Calculated properties

With HISS, we obtain for sodium samarium oxide (NaSmO2) (I4_1/amd, No. 141) a highest spin magnetic moment among all atomic sites of 4.959 μ_B. Calculations on LiPbNO (R3m, No. 160) with r²SCAN yield an average κ_L at room temperature of 9.872 W/(m·K), an in-plane (⊥ c) lattice thermal conductivity at room temperature of 11.83 W/(m·K) and an average lattice thermal conductivity of the isotopically pure crystal at room temperature of 9.910 W/(m·K). With PET-OMAD-S (machine-learned potential), we obtain for Hg5SSe4 (R3m) a formation enthalpy of -0.2 eV atom⁻¹. With PBEsol, we obtain for potassium lanthanum selenide (KLaSe2) (R-3m, No. 166) a directional harmonic mean hole mass ⟨1/m_h*⟩⁻¹ of 0.603 m0. Calculations on Mo6As5P (P-62m, No. 189) with r²SCAN yield a lattice parameter a of 5.770 Å, a lattice parameter c of 6.598 Å, a mass density of 8.565 g/cm^3 and an average nearest-neighbor distance of 2.508 Å. With r²SCAN, we obtain for Mg2SnPbPAs3 (P1, No. 1) (remark: without LO-TO splitting) a highest-frequency Γ mode without LO–TO splitting of 338 1/cm. With SOGGA, we obtain for the Y-Ta-Al compound YTa3Al8 (R3m, No. 160) a density of states N(E) averaged over approximately E_F ± 0.4 eV of 0.477 states/eV per atom. With PBEsol, we obtain for lead cadmium tin selenide (Pb2CdSnSe4) (R3m, No. 160) an atomic volume of 26 Å3/atom. With r²SCAN, we obtain for Ga4PN2Sb (P-4m2, No. 115) an atomic volume of 17 Å3/atom. Calculations on lithium silver aluminum telluride (LiAgAl2Te4) (I-4, No. 82) with PET-OMAD-S (machine-learned potential) yield a formation enthalpy of -0.5 eV atom⁻¹. Calculations on 1T-HfS2 (uniaxial strain ε = -1.5% along [11-20]) with rev-vdW-DF2 yield a strain energy of 2.298 meV/atom and a stress along the uniaxial loading direction (positive for tension) of -2.150 GPa. With r²SCAN, we obtain for Ta4W4CuRu (Cmmm) a formation enthalpy of -0.1 eV atom⁻¹. Calculations on kesterite-type Cu2ZnSnSe4 (ε_biax = -0.5% in the (100) plane) with r2SCAN+rVV10 yield an atomic volume of 23 Å3/atom. Measurements on unstrained Cu2ZnSnSe4 (I-42m) find a volume of 22.93 Å³/atom (diffraction). With PBEsol, we obtain for MoP (P-6m2) an elastic stiffness constant C13 of 167.7 GPa, an elastic stiffness constant C33 of 517.2 GPa, an elastic stiffness constant C44 of 183.8 GPa, a Poisson's ratio (Voigt–Reuss–Hill average) of 0.246, a polycrystalline P-wave velocity of 7.617 km s⁻¹ and a S-wave velocity of the polycrystalline material of 4.422 km s⁻¹. Calculations on yttrium lutetium vanadium selenide (YLuV2Se8) (I-4, No. 82) (ε_biax = +0.75% in the (001) plane) with PET-MAD-S 1.6 (machine-learned potential) yield an atomic volume of 25 Å3/atom. With rev-vdW-DF2, we obtain for barium zinc phosphide (BaZn2P2) (P-3m1, No. 164) an atomic volume of 23 Å3/atom. As measured, BaZn2P2 (I4/mmm) has a volume of 21.37 Å³/atom (diffraction). Calculations on MgCu2GeTe3Se (Cm) (on the lattice of MgCu2SiTe3Se) with PET-OMat-S (machine-learned potential) (remark: without LO-TO splitting) yield a highest-frequency Γ mode without LO–TO splitting of 275 1/cm. With LDA, we obtain for the Cd-Pd-Au compound CdPdAu6 (I4/mmm, No. 139) (pressure: 2 GPa) an atomic volume of 16 Å3/atom. Calculations on rubidium strontium osmium oxide (Rb2SrOsO6) (Fm-3m, No. 225) (in the K2SrOsO6 lattice) with PBEsol yield an average nearest-neighbor distance of 2.150 Å and a mean bond length between the Rb site and its 12 nearest neighbours of 3.038 Å. Calculations on La2SeSO6Cl2 (Pm) with r²SCAN yield a highest Γ-point phonon frequency of the simulation cell of 1002 1/cm and a mixing energy relative to LaSeO3Cl and LaSO3Cl in the P21/m structure of 0.758 meV/atom. Calculations on strontium tantalum oxide (SrTa2O6) (C2/m, No. 12) with AM05 (remark: doubtful: it includes the strain energy of another functional's geometry) yield a formation enthalpy of -2.9 eV atom⁻¹. With HISS, we obtain for the Cu-Al compound Cu2Al5 (C2/m, No. 12) an atomic volume of 15 Å3/atom. With r²SCAN, we obtain for LaCoNiP2 (I-4m2) (+2% biaxial strain in the (001) plane) an atomic volume of 16 Å3/atom. With r²SCAN, we obtain for In4NAs2Sb (I-42m) (at 0.5 GPa) a min. optical phonon freq. at Γ (imag. as negative) of 53.33 1/cm. Calculations on the Rh-Ag compound RhAg5 (P4/mmm, No. 123) with PBEsol yield a density of states N(E) averaged over approximately E_F ± 0.2 eV of 0.699 states/eV per atom, a near-E_F spin polarization of -23.60 %, a Hill-averaged shear modulus G_H of 42.75 GPa, a Hill-averaged Young's modulus of 116.2 GPa, an elastic stiffness constant C11 of 207.6 GPa and an elastic stiffness constant C12 of 86.21 GPa. With WC, we obtain for the Ir-Ag compound IrAg7 (Fm-3m, No. 225) (ε_biax = +3% in the (001) plane) a calculated energy gap of 0.0 eV. With r²SCAN, we obtain for calcium gold aluminum sulfide (CaAu2AlS4) (I-42m, No. 121) a calculated energy gap of 0.0 eV. Calculations on the Ta-Ni-Ga compound TaNiGa (F-43m, No. 216) (+2% (001) biaxial strain, out-of-plane dimension fixed) with HSE06 yield an average nearest-neighbor distance of 2.499 Å, a shortest bond length from Ga to its first coordination sphere of 2.499 Å and a longest Ga–neighbour distance in the first coordination sphere of 2.499 Å. Calculations on potassium copper phosphide (KCu4P3) (R-3m, No. 166) with PBEsol (remark: without LO-TO splitting) yield a highest-frequency Γ mode without LO–TO splitting of 342 1/cm. Calculations on β-HfNBr (R-3m) with HSE06+D3(BJ) yield an atomic volume of 18 Å3/atom. Measurements on HfNBr (Pmmn) find a volume of 21.12 Å³/atom (diffraction). With HSEsol, we obtain for the In-Sn compound In7Sn3 (C2/m, No. 12) a calculated energy gap of 0.0 eV. Calculations on magnesium cadmium hafnium oxide (Mg5CdHfO8) (Immm, No. 71) with r2SCAN+D3(BJ) (remark: doubtful: it includes the strain energy of another functional's geometry) yield a mixing energy relative to Mg6HfO8 and Cd6HfO8 in the Fm-3m structure of 34.33 meV/atom.